Crystal & Space group & Case & Method & Result & measured \\
\hline
C$_{4}$H$_{9}$NO$_{2}$Se & P-1, no. 2 & -0.5% uniaxial strain along [010] & DD-r²SCANH & calculated minimum vertical band gap 6.960 eV & - \\
rocksalt CdS & Fm-3m, no. 225 & +3.6% biaxial strain in the (111) plane & revM11 & calculated minimum vertical band gap 7.034 eV & unstrained CdS (P63mc): band gap 2.42 eV \\
Sn$_{2}$Ge$_{3}$Se$_{2}$Te$_{3}$ & Imm2, no. 44 & +1.5% uniaxial strain along [001] & HSE06 & calculated minimum vertical band gap 0.279 eV; strain-induced change in total energy 0.530 meV/atom; uniaxial stress (tension positive) 0.409 GPa & - \\
GaAl$_{4}$P$_{2}$As$_{3}$ & R3m, no. 160 & +3.6% shear strain between [11-20] and [0001] & HSE06 & calculated minimum vertical band gap 2.467 eV; strain-induced change in total energy 3.779 meV/atom; shearing stress (τ) 1.533 GPa & - \\
C$_{10}$H$_{34}$N$_{4}$Li$_{2}$O$_{22}$P$_{4}$ & P-1, no. 2 & - & PBEsol & calculated minimum vertical band gap 4.345 eV & - \\
Cd3CaO4 & Cmmm & - & B1WC & calculated minimum vertical band gap 1.358 eV & - \\
NaAgTe & Cmme & - & HSE06 & calculated minimum vertical band gap 3.050 eV & - \\
In$_{2}$Ga$_{4}$AlP$_{7}$ & R3m, no. 160 & at 4.5 GPa & HSE06 & calculated minimum vertical band gap 2.259 eV & - \\
Mg$_{2}$CdZnTe$_{4}$ & Cm, no. 8 & -1% uniaxial strain along [001] & PBEsol & calculated minimum vertical band gap 1.390 eV & - \\
Cs$_{2}$K$_{4}$I$_{5}$Br & Amm2, no. 38 & +1.8% shear strain between [001] and [010] & PBEsol & calculated minimum vertical band gap 3.770 eV & - \\
PtS2 & R-3m & at 6 GPa & DD-r²SCANH & calculated minimum vertical band gap 1.663 eV & - \\
LaYIn$_{2}$O$_{6}$ & P4/mmm, no. 123 & - & vdW-DF-cx & calculated minimum vertical band gap 2.276 eV & - \\